CaFe2P2 [I4/mmm] by PBEsol => cell volume per atom 13.8 Å³/atom [observed: volume 14.84 Å³/atom (diffraction)]
Pb2Sn2S2TeSe [Pm] by PBEsol => cell volume per atom 27.0 Å³/atom
LiAgS [P42/mmc] by PBEsol => cell volume per atom 17.4 Å³/atom
AgBF4 [Cmcm] by PBEsol => cell volume per atom 13.5 Å³/atom [observed: AgBF4 (Pnma): volume 12.09 Å³/atom (diffraction)]
Pt2Si [I4/mmm] by PET-OMAD-S (machine-learned potential) (remark: doubtful) => cell volume per atom 15.2 Å³/atom [observed: volume 15.49 Å³/atom (diffraction)]
FeNi2ZnAl2 [Pm] by PBE => cell volume per atom 12.0 Å³/atom
Y3TaO7 [Cmcm] by MACE-MPA-0 (machine-learned potential) => cell volume per atom 13.5 Å³/atom [observed: Y3TaO7 (C2221): volume 13.17 Å³/atom (diffraction)]
Bi2OS2 [P4/nmm] by LDA => cell volume per atom 21.3 Å³/atom
TiTaO4 [I41md] by MACE-MPA-0 (machine-learned potential) => cell volume per atom 11.5 Å³/atom
ScAgP2S6 [P-31c] by rev-vdW-DF2 => cell volume per atom 21.0 Å³/atom [observed: volume 21.28 Å³/atom (diffraction)]
hcp Ag by PET-MAD-S 1.6 (machine-learned potential) => cell volume per atom 17.5 Å³/atom [observed: volume 17.81 Å³/atom (diffraction)]
Sb2STe2 [R3m] by SevenNet-0+D3(BJ) (machine-learned potential) => cell volume per atom 28.9 Å³/atom
HfSiO4 [F-43m] by MACE-MPA-0+D3(BJ) (machine-learned potential) => cell volume per atom 23.3 Å³/atom [observed: HfSiO4 (I41/amd): volume 10.73 Å³/atom (diffraction)]
MgCdZn3Se5 [R3m] by PET-MAD-S 1.6 (machine-learned potential) => cell volume per atom 24.6 Å³/atom
CuAu-type NaBi by PBE => cell volume per atom 29.1 Å³/atom
Cd2ZnTe3 [C2] by Stillinger-Weber (force field) => cell volume per atom 32.0 Å³/atom